First-principles data

CaTiF₆ (Fm3̄m, no. 225), biaxially strained by -1% in the (001) plane; r2SCANh; calculated minimum vertical band gap 6.588 eV
Na₂O (Fd3̄m, no. 227), biaxially strained by +1% in the (111) plane; r2SCAN0; calculated minimum vertical band gap 3.201 eV; strain energy 0.675 meV per atom; mean biaxial stress (tension positive) 0.224 GPa
C₂₄H₁₆S₂ (P2₁/c, no. 14), pressurized to 0.5 GPa; HSE06+D3; calculated minimum vertical band gap 2.576 eV; mh* (harmonic average over directions) 2.223 m₀
GaInPAs (Pmm2, no. 25), pressurized to 0.5 GPa; B1WC; calculated minimum vertical band gap 1.141 eV
Sn₃P₄ (P4̄3m, no. 215), pressurized to 2 GPa; DFT-HSE06; calculated minimum vertical band gap 1.446 eV
Cu2ZnIn2Se5 (Cm); DFT-HSE06; calculated minimum vertical band gap 0.766 eV
SrO (P63/mmc), +1% biaxial strain in the (11-20) plane; DD-r2SCANH; calculated minimum vertical band gap 5.546 eV; median optical transition energy 11.18 eV [measured: unstrained SrO (NaCl type, Fm-3m): smallest direct gap = 5.79 eV (single crystal, 2 K, direct gap at X point)]
C₄H₄Cl₂ (P1̄, no. 2), pressurized to 1.5 GPa; HSE06+D3; calculated minimum vertical band gap 3.544 eV; mh* (harmonic average over directions) 2.832 m₀
Ge₂H₁₂B₂N₂ (P2₁/c, no. 14), pressurized to 3 GPa; LC-ωPBE; calculated minimum vertical band gap 9.812 eV
Na₃Ba₃P₂Bi (P6̄2m, no. 189), pressurized to 3 GPa; GLLB-SC; calculated minimum vertical band gap 1.803 eV
AgAlSe₂O₈ (C2/m, no. 12), pressurized to 4 GPa; sX-LDA; calculated minimum vertical band gap 4.573 eV
TlH₂N (P2₁/m, no. 11), biaxially strained by +1% in the (001) plane; DFT-HSE06 (remark: doubtful: a label or description may not fit the structure that was computed); calculated minimum vertical band gap 1.900 eV
BiAs₂InSe₂Te₄ (Pm, no. 6), biaxially strained by -1.5% in the (001) plane; DFT-HSE06; calculated minimum vertical band gap 0.495 eV
C10H22MgN4O16P4 (P-1), at 2 GPa; DFT (LDA); calculated minimum vertical band gap 4.354 eV
CTe₂ (Pbcn, no. 60), pressurized to 1 GPa; rev-vdW-DF2; calculated minimum vertical band gap 0.607 eV
WO₃ (P4/nmm, no. 129); optB86b-vdW; calculated minimum vertical band gap 0.589 eV [measured: WO3 (P21/c): smallest direct gap = 3.5 eV (direct optical gap, photoelectrochemical)]
Ga₂IBr (C2/m, no. 12), biaxially strained by -2.4% in the (001) plane; r2SCAN+D3(BJ); calculated minimum vertical band gap 1.024 eV
CaCuAuGeS₄ (C2, no. 5); DFT-HSE06; calculated minimum vertical band gap 1.155 eV; mh* (harmonic average over directions) 0.629 m₀
wurtzite AlN (P6₃mc, no. 186), +2.25% [112̄0]/[11̄00] shear strain; DFT-HSE06; calculated minimum vertical band gap 5.614 eV; mh* (harmonic average over directions) 0.676 m₀; strain energy 2.199 meV per atom; shear stress σs 2.992 GPa [measured: unstrained AlN (hexagonal, P63mc): band gap = 6.0 eV]
Ag₆SeO₆ (R3̄, no. 148), biaxially strained by +1% in the (112̄0) plane; DFT-HSE06; calculated minimum vertical band gap 1.356 eV; strain energy 0.429 meV per atom; mean biaxial stress (tension positive) 0.647 GPa
spinel Y₂CdS₄; DFT-PBEsol; calculated minimum vertical band gap 0.976 eV
HfZr₂SiC₄ (P3m1, no. 156), pressurized to 5 GPa; TPSS; calculated minimum vertical band gap 0.952 eV
Ba₅SnS₆ (C2/m, no. 12), (100)-plane biaxial strain: +3%, cell clamped out of plane; DFT-HSE06; calculated minimum vertical band gap 3.052 eV; mean biaxial stress (tension positive) 2.787 GPa
Al₂Ga₂STe₅ (Cm, no. 8); DFT-HSE06; calculated minimum vertical band gap 0.972 eV
C₂H₄N₄ (P2₁/c, no. 14), pressurized to 1 GPa; HSEsol; calculated minimum vertical band gap 6.155 eV; mh* (harmonic average over directions) 5.111 m₀
La₄PdO₇ (C2/m, no. 12), -3% [100] uniaxial strain; DFT-HSE06; calculated minimum vertical band gap 2.380 eV
ZnS (P3m1, no. 156), biaxially strained by -0.8% in the (112̄0) plane; DFT-r2SCAN; calculated minimum vertical band gap 2.753 eV [measured: unstrained ZnS (cubic, F-43m): band gap = 3.8 eV (single crystal)]
palmierite-type Ba₃V₂O₈, +1% [11̄00] uniaxial strain; BLYP; calculated minimum vertical band gap 3.940 eV [measured: unstrained Ba3V2O8 (R-3m): band gap = 3.8 eV (powder, diffuse reflectance)]
BiO2 (C2/c), +3% biaxial strain in the (001) plane, other dimensions held; evGW0@r2SCAN; calculated minimum vertical band gap 2.198 eV [measured: unstrained BiO2 (C2/c): optical gap = 2.0 eV (at an unstated temperature)]
Zn4AlGaO7 (P63/mmc); DFT-HSE06; calculated minimum vertical band gap 3.036 eV
In₄AlAs₃Sb₂ (Imm2, no. 44); DFT-HSE06; calculated minimum vertical band gap 0.426 eV; mh* (harmonic average over directions) 0.080 m₀
P₄SiSe₈ (F4̄3m, no. 216), lattice fixed to that of V₄SiSe₈; optB86b-vdW; calculated minimum vertical band gap 1.254 eV